crystal, space group, case, functional, remark, net magnetization [μB/atom], experiment
FeInPbF6, P3m1, -, HSE06, -, 0.6, -
CuGdO2, P63/mmc, "ε_biax = -3% in the (0001) plane, all other strains zero", LDA+U, -, 1.8, -
Co4Si, I4/m, -1.5% uniaxial strain parallel to [001], r2SCAN, -, 1.3, -
GaCoMn2, F-43m, -, mBEEF, -, 2.0, "saturation moment per atom = 0.495 μB (polycrystal, 5 K, SQUID)"
ZrGd3O, P-4m2, "uniaxial strain ∥ [001]: -4.5%, transverse dimensions constant", LDA+U, -, 0.0, -
CoNiCu, P3m1, -, optB88-vdW, -, 0.7, -
MnRhTe, F-43m, -, LDA+SOC, -, 1.3, -
VPtTe4, P-3m1, -, rSCAN, -, 0.3, -
Co2FeGa, P4/mmm, -, PBEsol, -, 1.2, Co2FeGa (Heusler): saturation moment per atom = 1.26 μB
CrNa2OCl5, Cm, -, HSE06, -, 0.1, -
CoFeMnSi, F-43m, -, PBEsol+SOC, -, 1.0, "saturation moment per atom = 0.925 μB (quaternary Heusler, Y-type (LiMgPdSn))"
PtPd2V, P4/mmm, -2.4% (100) biaxial strain, HSE06, "doubtful: the cells may be in different spin or electronic states, so their differences needn't come from the stated change", 0.4, -
MoMn3, Immm, "ε_biax = -2.4% in the (001) plane, all other strains zero", TM, -, 0.8, -
Sr2CoZnO2Se2, P3m1, -, r2SCAN, not the ground state, 0.4, -
rhombohedral LaFeO3, R-3c, +2.4% biaxial strain in the (0001) plane, BEEF-vdW, -, 0.8, "unstrained LaFeO3 (orthorhombic perovskite, Pnma): saturation moment per atom = 0.0088 μB (single crystal, in a saturating field, weak ferromagnetic moment of canted antiferromagnet)"
Al2GaFe3, P4/mmm, -1.2% (001) biaxial strain, r2SCAN, doubtful: it relaxed to a cell whose proportions differ from the given one's by over 8%, 1.0, -